{"formula": "chalcopyrite ZnSiAs2", "sg": "I-42d", "xc": "r²SCAN+rVV10", "lattice thermal conductivity κ_a at 300 K from r2SCAN BTE calculations [W/mK]": 23.79, "phonon thermal conductivity along b at 300 K from r²SCAN Boltzmann transport calculations [W/mK]": 23.79, "κ_L,c(300 K) from DFT (r2SCAN) + phonon BTE [W/mK]": 21.27, "mean free path above which phonons carry half of the heat at 300 K (Boltzmann transport, r²SCAN) [nm]": 271.0, "directionally averaged lattice thermal conductivity κ_l at 300 K for a monoisotopic composition (Peierls–Boltzmann equation, r2SCAN) [W/mK]": 23.90, "4-phonon to total scattering rate ratio for heat-carrying modes (phonon BTE, r2SCAN, 300 K) [%]": 9.8, "observed": "thermal conductivity 14 W/(m K) (300 K), thermal conductivity 0.14 W/(cm K) (300 K)"}
{"formula": "Mg7 N6 Si1", "sg": "Ibam", "xc": "r2SCAN meta-GGA", "lattice thermal conductivity κ_a at 300 K from r2SCAN BTE calculations [W/mK]": 8.81, "phonon thermal conductivity along b at 300 K from r²SCAN Boltzmann transport calculations [W/mK]": 8.91, "κ_L,c(300 K) from DFT (r2SCAN) + phonon BTE [W/mK]": 7.33, "mean free path above which phonons carry half of the heat at 300 K (Boltzmann transport, r²SCAN) [nm]": 52.2, "directionally averaged lattice thermal conductivity κ_l at 300 K for a monoisotopic composition (Peierls–Boltzmann equation, r2SCAN) [W/mK]": 8.45, "4-phonon to total scattering rate ratio for heat-carrying modes (phonon BTE, r2SCAN, 300 K) [%]": 8.7}
{"formula": "pseudowollastonite-type strontium germanate", "sg": "C2/c", "xc": "r2SCAN meta-GGA", "lattice thermal conductivity κ_a at 300 K from r2SCAN BTE calculations [W/mK]": 1.97, "phonon thermal conductivity along b at 300 K from r²SCAN Boltzmann transport calculations [W/mK]": 1.90, "κ_L,c(300 K) from DFT (r2SCAN) + phonon BTE [W/mK]": 2.55, "mean free path above which phonons carry half of the heat at 300 K (Boltzmann transport, r²SCAN) [nm]": 27.5, "directionally averaged lattice thermal conductivity κ_l at 300 K for a monoisotopic composition (Peierls–Boltzmann equation, r2SCAN) [W/mK]": 2.22, "4-phonon to total scattering rate ratio for heat-carrying modes (phonon BTE, r2SCAN, 300 K) [%]": 7.9}
{"formula": "ZrMoN2", "sg": "Pnma", "xc": "r2SCAN meta-GGA", "remark": "without scattering by electrons; metallic, and in good metals electrons carry most of the heat; the lattice part leaves out scattering by electrons, so may be too high", "lattice thermal conductivity κ_a at 300 K from r2SCAN BTE calculations [W/mK]": 12.53, "phonon thermal conductivity along b at 300 K from r²SCAN Boltzmann transport calculations [W/mK]": 19.48, "κ_L,c(300 K) from DFT (r2SCAN) + phonon BTE [W/mK]": 12.62, "directionally averaged lattice thermal conductivity κ_l at 300 K for a monoisotopic composition (Peierls–Boltzmann equation, r2SCAN) [W/mK]": 16.47, "lattice thermal conductivity along the most conductive direction at 300 K (BTE, r2SCAN) [W/mK]": 19.48}
{"formula": "Mg2 S3 Zn1", "sg": "Cc", "xc": "r2SCAN meta-GGA", "lattice thermal conductivity κ_a at 300 K from r2SCAN BTE calculations [W/mK]": 13.49, "phonon thermal conductivity along b at 300 K from r²SCAN Boltzmann transport calculations [W/mK]": 11.65, "κ_L,c(300 K) from DFT (r2SCAN) + phonon BTE [W/mK]": 13.67, "mean free path above which phonons carry half of the heat at 300 K (Boltzmann transport, r²SCAN) [nm]": 112.9, "directionally averaged lattice thermal conductivity κ_l at 300 K for a monoisotopic composition (Peierls–Boltzmann equation, r2SCAN) [W/mK]": 13.29, "4-phonon to total scattering rate ratio for heat-carrying modes (phonon BTE, r2SCAN, 300 K) [%]": 7.9}
{"formula": "Ga7AlAs8", "sg": "F-43m", "xc": "r2SCAN meta-GGA", "lattice thermal conductivity κ_a at 300 K from r2SCAN BTE calculations [W/mK]": 33.20, "phonon thermal conductivity along b at 300 K from r²SCAN Boltzmann transport calculations [W/mK]": 33.20, "κ_L,c(300 K) from DFT (r2SCAN) + phonon BTE [W/mK]": 33.20, "mean free path above which phonons carry half of the heat at 300 K (Boltzmann transport, r²SCAN) [nm]": 327.1, "directionally averaged lattice thermal conductivity κ_l at 300 K for a monoisotopic composition (Peierls–Boltzmann equation, r2SCAN) [W/mK]": 34.06, "4-phonon to total scattering rate ratio for heat-carrying modes (phonon BTE, r2SCAN, 300 K) [%]": 9.0}
{"formula": "Bi3Mo2AsO12", "sg": "P1", "xc": "r2SCAN meta-GGA", "lattice thermal conductivity κ_a at 300 K from r2SCAN BTE calculations [W/mK]": 1.85, "phonon thermal conductivity along b at 300 K from r²SCAN Boltzmann transport calculations [W/mK]": 1.84, "κ_L,c(300 K) from DFT (r2SCAN) + phonon BTE [W/mK]": 1.52, "mean free path above which phonons carry half of the heat at 300 K (Boltzmann transport, r²SCAN) [nm]": 14.3, "directionally averaged lattice thermal conductivity κ_l at 300 K for a monoisotopic composition (Peierls–Boltzmann equation, r2SCAN) [W/mK]": 1.72, "4-phonon to total scattering rate ratio for heat-carrying modes (phonon BTE, r2SCAN, 300 K) [%]": 10.4}
{"formula": "ferroelectric LiNbO3", "sg": "R3c", "xc": "r2SCAN meta-GGA", "lattice thermal conductivity κ_a at 300 K from r2SCAN BTE calculations [W/mK]": 4.08, "phonon thermal conductivity along b at 300 K from r²SCAN Boltzmann transport calculations [W/mK]": 4.08, "κ_L,c(300 K) from DFT (r2SCAN) + phonon BTE [W/mK]": 5.53, "mean free path above which phonons carry half of the heat at 300 K (Boltzmann transport, r²SCAN) [nm]": 13.9, "directionally averaged lattice thermal conductivity κ_l at 300 K for a monoisotopic composition (Peierls–Boltzmann equation, r2SCAN) [W/mK]": 4.57, "4-phonon to total scattering rate ratio for heat-carrying modes (phonon BTE, r2SCAN, 300 K) [%]": 8.0, "observed": "thermal conductivity 4.5 W/(m K) (single crystal, in the basal plane, 300 K), thermal conductivity 4.4 W/(m K) (single crystal, along c, 300 K)"}
{"formula": "In6WO12", "sg": "R-3", "xc": "r2SCAN meta-GGA", "lattice thermal conductivity κ_a at 300 K from r2SCAN BTE calculations [W/mK]": 3.23, "phonon thermal conductivity along b at 300 K from r²SCAN Boltzmann transport calculations [W/mK]": 3.23, "κ_L,c(300 K) from DFT (r2SCAN) + phonon BTE [W/mK]": 4.06, "mean free path above which phonons carry half of the heat at 300 K (Boltzmann transport, r²SCAN) [nm]": 37.0, "directionally averaged lattice thermal conductivity κ_l at 300 K for a monoisotopic composition (Peierls–Boltzmann equation, r2SCAN) [W/mK]": 3.51, "4-phonon to total scattering rate ratio for heat-carrying modes (phonon BTE, r2SCAN, 300 K) [%]": 7.1}
{"formula": "ordered Ga0.5Al1.5O3", "sg": "P-1", "xc": "r2SCAN meta-GGA", "lattice thermal conductivity κ_a at 300 K from r2SCAN BTE calculations [W/mK]": 21.73, "phonon thermal conductivity along b at 300 K from r²SCAN Boltzmann transport calculations [W/mK]": 25.22, "κ_L,c(300 K) from DFT (r2SCAN) + phonon BTE [W/mK]": 19.29, "mean free path above which phonons carry half of the heat at 300 K (Boltzmann transport, r²SCAN) [nm]": 98.2, "directionally averaged lattice thermal conductivity κ_l at 300 K for a monoisotopic composition (Peierls–Boltzmann equation, r2SCAN) [W/mK]": 22.33, "4-phonon to total scattering rate ratio for heat-carrying modes (phonon BTE, r2SCAN, 300 K) [%]": 2.7}
{"formula": "Bi2 Ca4 O9", "sg": "P-3c1", "xc": "r2SCAN meta-GGA", "lattice thermal conductivity κ_a at 300 K from r2SCAN BTE calculations [W/mK]": 6.05, "phonon thermal conductivity along b at 300 K from r²SCAN Boltzmann transport calculations [W/mK]": 6.05, "κ_L,c(300 K) from DFT (r2SCAN) + phonon BTE [W/mK]": 5.20, "mean free path above which phonons carry half of the heat at 300 K (Boltzmann transport, r²SCAN) [nm]": 72.1, "directionally averaged lattice thermal conductivity κ_l at 300 K for a monoisotopic composition (Peierls–Boltzmann equation, r2SCAN) [W/mK]": 5.82, "4-phonon to total scattering rate ratio for heat-carrying modes (phonon BTE, r2SCAN, 300 K) [%]": 3.3}
{"formula": "Ag1 Cs1 S3 Th1", "sg": "Cmcm", "xc": "r²SCAN+rVV10", "lattice thermal conductivity κ_a at 300 K from r2SCAN BTE calculations [W/mK]": 3.59, "phonon thermal conductivity along b at 300 K from r²SCAN Boltzmann transport calculations [W/mK]": 0.90, "κ_L,c(300 K) from DFT (r2SCAN) + phonon BTE [W/mK]": 2.62, "mean free path above which phonons carry half of the heat at 300 K (Boltzmann transport, r²SCAN) [nm]": 17.7, "directionally averaged lattice thermal conductivity κ_l at 300 K for a monoisotopic composition (Peierls–Boltzmann equation, r2SCAN) [W/mK]": 2.38, "4-phonon to total scattering rate ratio for heat-carrying modes (phonon BTE, r2SCAN, 300 K) [%]": 14.2}
{"formula": "Cd2 Mg1 Te3", "sg": "Cc", "xc": "r²SCAN+rVV10", "lattice thermal conductivity κ_a at 300 K from r2SCAN BTE calculations [W/mK]": 3.64, "phonon thermal conductivity along b at 300 K from r²SCAN Boltzmann transport calculations [W/mK]": 3.28, "κ_L,c(300 K) from DFT (r2SCAN) + phonon BTE [W/mK]": 3.59, "mean free path above which phonons carry half of the heat at 300 K (Boltzmann transport, r²SCAN) [nm]": 172.9, "directionally averaged lattice thermal conductivity κ_l at 300 K for a monoisotopic composition (Peierls–Boltzmann equation, r2SCAN) [W/mK]": 3.51, "4-phonon to total scattering rate ratio for heat-carrying modes (phonon BTE, r2SCAN, 300 K) [%]": 25.3}
{"formula": "Ge1 In1 O3", "sg": "P-31m", "xc": "r2SCAN meta-GGA", "lattice thermal conductivity κ_a at 300 K from r2SCAN BTE calculations [W/mK]": 23.51, "phonon thermal conductivity along b at 300 K from r²SCAN Boltzmann transport calculations [W/mK]": 23.51, "κ_L,c(300 K) from DFT (r2SCAN) + phonon BTE [W/mK]": 12.70, "mean free path above which phonons carry half of the heat at 300 K (Boltzmann transport, r²SCAN) [nm]": 227.4, "directionally averaged lattice thermal conductivity κ_l at 300 K for a monoisotopic composition (Peierls–Boltzmann equation, r2SCAN) [W/mK]": 20.09, "4-phonon to total scattering rate ratio for heat-carrying modes (phonon BTE, r2SCAN, 300 K) [%]": 3.6}
{"formula": "Al9 B1 O19 Si2", "sg": "Cm", "xc": "r2SCAN meta-GGA", "lattice thermal conductivity κ_a at 300 K from r2SCAN BTE calculations [W/mK]": 10.17, "phonon thermal conductivity along b at 300 K from r²SCAN Boltzmann transport calculations [W/mK]": 15.98, "κ_L,c(300 K) from DFT (r2SCAN) + phonon BTE [W/mK]": 12.30, "mean free path above which phonons carry half of the heat at 300 K (Boltzmann transport, r²SCAN) [nm]": 84.5, "directionally averaged lattice thermal conductivity κ_l at 300 K for a monoisotopic composition (Peierls–Boltzmann equation, r2SCAN) [W/mK]": 12.83, "4-phonon to total scattering rate ratio for heat-carrying modes (phonon BTE, r2SCAN, 300 K) [%]": 5.6}
{"formula": "Cu2SiTe3", "sg": "Cc", "xc": "r²SCAN+rVV10", "lattice thermal conductivity κ_a at 300 K from r2SCAN BTE calculations [W/mK]": 7.17, "phonon thermal conductivity along b at 300 K from r²SCAN Boltzmann transport calculations [W/mK]": 6.76, "κ_L,c(300 K) from DFT (r2SCAN) + phonon BTE [W/mK]": 6.99, "mean free path above which phonons carry half of the heat at 300 K (Boltzmann transport, r²SCAN) [nm]": 149.1, "directionally averaged lattice thermal conductivity κ_l at 300 K for a monoisotopic composition (Peierls–Boltzmann equation, r2SCAN) [W/mK]": 7.06, "4-phonon to total scattering rate ratio for heat-carrying modes (phonon BTE, r2SCAN, 300 K) [%]": 13.2}
{"formula": "4H-silicon carbide", "xc": "r2SCAN meta-GGA", "lattice thermal conductivity κ_a at 300 K from r2SCAN BTE calculations [W/mK]": 429.60, "phonon thermal conductivity along b at 300 K from r²SCAN Boltzmann transport calculations [W/mK]": 429.60, "κ_L,c(300 K) from DFT (r2SCAN) + phonon BTE [W/mK]": 341.73, "mean free path above which phonons carry half of the heat at 300 K (Boltzmann transport, r²SCAN) [nm]": 726.6, "directionally averaged lattice thermal conductivity κ_l at 300 K for a monoisotopic composition (Peierls–Boltzmann equation, r2SCAN) [W/mK]": 451.45, "4-phonon to total scattering rate ratio for heat-carrying modes (phonon BTE, r2SCAN, 300 K) [%]": 1.1, "observed": "thermal conductivity 4.8 W/(cm K) (4H, single crystal, 5e+15 carriers per cm³, in the basal plane, 298 K, n-type, steady-state temperature difference), thermal conductivity 324 W/(m K) (4H, single crystal, along c, 300 K, semi-insulating)"}
{"formula": "Ag1 In1 Mg2 S4", "sg": "Cm", "xc": "r2SCAN meta-GGA", "lattice thermal conductivity κ_a at 300 K from r2SCAN BTE calculations [W/mK]": 1.27, "phonon thermal conductivity along b at 300 K from r²SCAN Boltzmann transport calculations [W/mK]": 2.55, "κ_L,c(300 K) from DFT (r2SCAN) + phonon BTE [W/mK]": 1.72, "mean free path above which phonons carry half of the heat at 300 K (Boltzmann transport, r²SCAN) [nm]": 6.7, "directionally averaged lattice thermal conductivity κ_l at 300 K for a monoisotopic composition (Peierls–Boltzmann equation, r2SCAN) [W/mK]": 1.83, "4-phonon to total scattering rate ratio for heat-carrying modes (phonon BTE, r2SCAN, 300 K) [%]": 27.6}
{"formula": "scheelite-type barium tungstate", "sg": "I4_1/a", "xc": "r2SCAN meta-GGA", "lattice thermal conductivity κ_a at 300 K from r2SCAN BTE calculations [W/mK]": 2.64, "phonon thermal conductivity along b at 300 K from r²SCAN Boltzmann transport calculations [W/mK]": 2.64, "κ_L,c(300 K) from DFT (r2SCAN) + phonon BTE [W/mK]": 2.23, "mean free path above which phonons carry half of the heat at 300 K (Boltzmann transport, r²SCAN) [nm]": 20.4, "directionally averaged lattice thermal conductivity κ_l at 300 K for a monoisotopic composition (Peierls–Boltzmann equation, r2SCAN) [W/mK]": 2.51, "4-phonon to total scattering rate ratio for heat-carrying modes (phonon BTE, r2SCAN, 300 K) [%]": 9.4, "observed": "thermal conductivity 2.324 W/(m K) (single crystal, in the basal plane, 323.15 K, laser flash diffusivity with measured specific heat and density), thermal conductivity 2.256 W/(m K) (single crystal, along c, 323.15 K, laser flash diffusivity with measured specific heat and density)"}
{"formula": "Ca1 Mg3 N4 Si1", "sg": "I4_1/a", "xc": "r2SCAN meta-GGA", "lattice thermal conductivity κ_a at 300 K from r2SCAN BTE calculations [W/mK]": 4.90, "phonon thermal conductivity along b at 300 K from r²SCAN Boltzmann transport calculations [W/mK]": 4.90, "κ_L,c(300 K) from DFT (r2SCAN) + phonon BTE [W/mK]": 4.40, "mean free path above which phonons carry half of the heat at 300 K (Boltzmann transport, r²SCAN) [nm]": 50.3, "directionally averaged lattice thermal conductivity κ_l at 300 K for a monoisotopic composition (Peierls–Boltzmann equation, r2SCAN) [W/mK]": 4.76, "4-phonon to total scattering rate ratio for heat-carrying modes (phonon BTE, r2SCAN, 300 K) [%]": 6.0}
{"formula": "ordered In0.5Al0.5O", "sg": "R-3m", "xc": "r2SCAN meta-GGA", "remark": "without scattering by electrons; metallic, and in good metals electrons carry most of the heat; the lattice part leaves out scattering by electrons, so may be too high", "lattice thermal conductivity κ_a at 300 K from r2SCAN BTE calculations [W/mK]": 42.47, "phonon thermal conductivity along b at 300 K from r²SCAN Boltzmann transport calculations [W/mK]": 42.47, "κ_L,c(300 K) from DFT (r2SCAN) + phonon BTE [W/mK]": 24.84, "directionally averaged lattice thermal conductivity κ_l at 300 K for a monoisotopic composition (Peierls–Boltzmann equation, r2SCAN) [W/mK]": 36.66, "lattice thermal conductivity along the most conductive direction at 300 K (BTE, r2SCAN) [W/mK]": 42.47}
{"formula": "Mg3 Mn1 Te4", "sg": "P-4m2", "xc": "r2SCAN meta-GGA", "remark": "without scattering by spins", "lattice thermal conductivity κ_a at 300 K from r2SCAN BTE calculations [W/mK]": 12.26, "phonon thermal conductivity along b at 300 K from r²SCAN Boltzmann transport calculations [W/mK]": 12.26, "κ_L,c(300 K) from DFT (r2SCAN) + phonon BTE [W/mK]": 12.02, "directionally averaged lattice thermal conductivity κ_l at 300 K for a monoisotopic composition (Peierls–Boltzmann equation, r2SCAN) [W/mK]": 12.59, "lattice thermal conductivity along the most conductive direction at 300 K (BTE, r2SCAN) [W/mK]": 12.26}
{"formula": "mullite-type Al5O6(BO3)", "xc": "r2SCAN meta-GGA", "lattice thermal conductivity κ_a at 300 K from r2SCAN BTE calculations [W/mK]": 11.32, "phonon thermal conductivity along b at 300 K from r²SCAN Boltzmann transport calculations [W/mK]": 6.95, "κ_L,c(300 K) from DFT (r2SCAN) + phonon BTE [W/mK]": 9.53, "mean free path above which phonons carry half of the heat at 300 K (Boltzmann transport, r²SCAN) [nm]": 64.6, "directionally averaged lattice thermal conductivity κ_l at 300 K for a monoisotopic composition (Peierls–Boltzmann equation, r2SCAN) [W/mK]": 9.29, "4-phonon to total scattering rate ratio for heat-carrying modes (phonon BTE, r2SCAN, 300 K) [%]": 11.4, "observed": "thermal conductivity 4.96 W/(m K) (ceramic, 298 K, 99% dense)"}
{"formula": "In2 Te6 Zn3", "sg": "R3", "xc": "r2SCAN meta-GGA", "lattice thermal conductivity κ_a at 300 K from r2SCAN BTE calculations [W/mK]": 3.02, "phonon thermal conductivity along b at 300 K from r²SCAN Boltzmann transport calculations [W/mK]": 3.02, "κ_L,c(300 K) from DFT (r2SCAN) + phonon BTE [W/mK]": 3.05, "mean free path above which phonons carry half of the heat at 300 K (Boltzmann transport, r²SCAN) [nm]": 93.7, "directionally averaged lattice thermal conductivity κ_l at 300 K for a monoisotopic composition (Peierls–Boltzmann equation, r2SCAN) [W/mK]": 3.06, "4-phonon to total scattering rate ratio for heat-carrying modes (phonon BTE, r2SCAN, 300 K) [%]": 9.1}
{"formula": "ordered AlSb0.5As0.5", "sg": "I-42d", "xc": "r²SCAN+rVV10", "lattice thermal conductivity κ_a at 300 K from r2SCAN BTE calculations [W/mK]": 42.79, "phonon thermal conductivity along b at 300 K from r²SCAN Boltzmann transport calculations [W/mK]": 42.79, "κ_L,c(300 K) from DFT (r2SCAN) + phonon BTE [W/mK]": 39.61, "mean free path above which phonons carry half of the heat at 300 K (Boltzmann transport, r²SCAN) [nm]": 412.2, "directionally averaged lattice thermal conductivity κ_l at 300 K for a monoisotopic composition (Peierls–Boltzmann equation, r2SCAN) [W/mK]": 42.60, "4-phonon to total scattering rate ratio for heat-carrying modes (phonon BTE, r2SCAN, 300 K) [%]": 14.7}
{"formula": "La2 O7 Sr1 W1", "sg": "P2_1/c", "xc": "r2SCAN meta-GGA", "lattice thermal conductivity κ_a at 300 K from r2SCAN BTE calculations [W/mK]": 2.41, "phonon thermal conductivity along b at 300 K from r²SCAN Boltzmann transport calculations [W/mK]": 2.02, "κ_L,c(300 K) from DFT (r2SCAN) + phonon BTE [W/mK]": 2.27, "mean free path above which phonons carry half of the heat at 300 K (Boltzmann transport, r²SCAN) [nm]": 36.3, "directionally averaged lattice thermal conductivity κ_l at 300 K for a monoisotopic composition (Peierls–Boltzmann equation, r2SCAN) [W/mK]": 2.18, "4-phonon to total scattering rate ratio for heat-carrying modes (phonon BTE, r2SCAN, 300 K) [%]": 4.6}
{"formula": "Bi4 Cd1 O9", "sg": "P2/c", "xc": "r2SCAN meta-GGA", "lattice thermal conductivity κ_a at 300 K from r2SCAN BTE calculations [W/mK]": 1.28, "phonon thermal conductivity along b at 300 K from r²SCAN Boltzmann transport calculations [W/mK]": 1.22, "κ_L,c(300 K) from DFT (r2SCAN) + phonon BTE [W/mK]": 1.46, "mean free path above which phonons carry half of the heat at 300 K (Boltzmann transport, r²SCAN) [nm]": 13.3, "directionally averaged lattice thermal conductivity κ_l at 300 K for a monoisotopic composition (Peierls–Boltzmann equation, r2SCAN) [W/mK]": 1.31, "4-phonon to total scattering rate ratio for heat-carrying modes (phonon BTE, r2SCAN, 300 K) [%]": 13.1}
{"formula": "Cu2ZrSe3", "sg": "C2/m", "xc": "r2SCAN meta-GGA", "lattice thermal conductivity κ_a at 300 K from r2SCAN BTE calculations [W/mK]": 1.28, "phonon thermal conductivity along b at 300 K from r²SCAN Boltzmann transport calculations [W/mK]": 1.77, "κ_L,c(300 K) from DFT (r2SCAN) + phonon BTE [W/mK]": 0.97, "mean free path above which phonons carry half of the heat at 300 K (Boltzmann transport, r²SCAN) [nm]": 32.5, "directionally averaged lattice thermal conductivity κ_l at 300 K for a monoisotopic composition (Peierls–Boltzmann equation, r2SCAN) [W/mK]": 1.37, "4-phonon to total scattering rate ratio for heat-carrying modes (phonon BTE, r2SCAN, 300 K) [%]": 16.2}
{"formula": "Ca3 Ga2 P4", "sg": "C2/c", "xc": "r²SCAN+rVV10", "lattice thermal conductivity κ_a at 300 K from r2SCAN BTE calculations [W/mK]": 2.68, "phonon thermal conductivity along b at 300 K from r²SCAN Boltzmann transport calculations [W/mK]": 2.67, "κ_L,c(300 K) from DFT (r2SCAN) + phonon BTE [W/mK]": 2.25, "mean free path above which phonons carry half of the heat at 300 K (Boltzmann transport, r²SCAN) [nm]": 37.8, "directionally averaged lattice thermal conductivity κ_l at 300 K for a monoisotopic composition (Peierls–Boltzmann equation, r2SCAN) [W/mK]": 2.54, "4-phonon to total scattering rate ratio for heat-carrying modes (phonon BTE, r2SCAN, 300 K) [%]": 11.0}
{"formula": "N3 Sc1 Y2", "sg": "P-3m1", "xc": "r²SCAN+rVV10", "lattice thermal conductivity κ_a at 300 K from r2SCAN BTE calculations [W/mK]": 13.63, "phonon thermal conductivity along b at 300 K from r²SCAN Boltzmann transport calculations [W/mK]": 13.63, "κ_L,c(300 K) from DFT (r2SCAN) + phonon BTE [W/mK]": 12.79, "mean free path above which phonons carry half of the heat at 300 K (Boltzmann transport, r²SCAN) [nm]": 23.8, "directionally averaged lattice thermal conductivity κ_l at 300 K for a monoisotopic composition (Peierls–Boltzmann equation, r2SCAN) [W/mK]": 13.36, "4-phonon to total scattering rate ratio for heat-carrying modes (phonon BTE, r2SCAN, 300 K) [%]": 8.0}
{"formula": "Ag2BeSiTe4", "sg": "I-4", "xc": "r2SCAN meta-GGA", "lattice thermal conductivity κ_a at 300 K from r2SCAN BTE calculations [W/mK]": 1.65, "phonon thermal conductivity along b at 300 K from r²SCAN Boltzmann transport calculations [W/mK]": 1.65, "κ_L,c(300 K) from DFT (r2SCAN) + phonon BTE [W/mK]": 1.39, "mean free path above which phonons carry half of the heat at 300 K (Boltzmann transport, r²SCAN) [nm]": 54.9, "directionally averaged lattice thermal conductivity κ_l at 300 K for a monoisotopic composition (Peierls–Boltzmann equation, r2SCAN) [W/mK]": 1.58, "4-phonon to total scattering rate ratio for heat-carrying modes (phonon BTE, r2SCAN, 300 K) [%]": 20.4}
{"formula": "3R-ZrCl2", "sg": "R3m", "xc": "r²SCAN+rVV10", "lattice thermal conductivity κ_a at 300 K from r2SCAN BTE calculations [W/mK]": 37.10, "phonon thermal conductivity along b at 300 K from r²SCAN Boltzmann transport calculations [W/mK]": 37.10, "κ_L,c(300 K) from DFT (r2SCAN) + phonon BTE [W/mK]": 1.89, "mean free path above which phonons carry half of the heat at 300 K (Boltzmann transport, r²SCAN) [nm]": 66.5, "directionally averaged lattice thermal conductivity κ_l at 300 K for a monoisotopic composition (Peierls–Boltzmann equation, r2SCAN) [W/mK]": 27.81, "4-phonon to total scattering rate ratio for heat-carrying modes (phonon BTE, r2SCAN, 300 K) [%]": 4.1}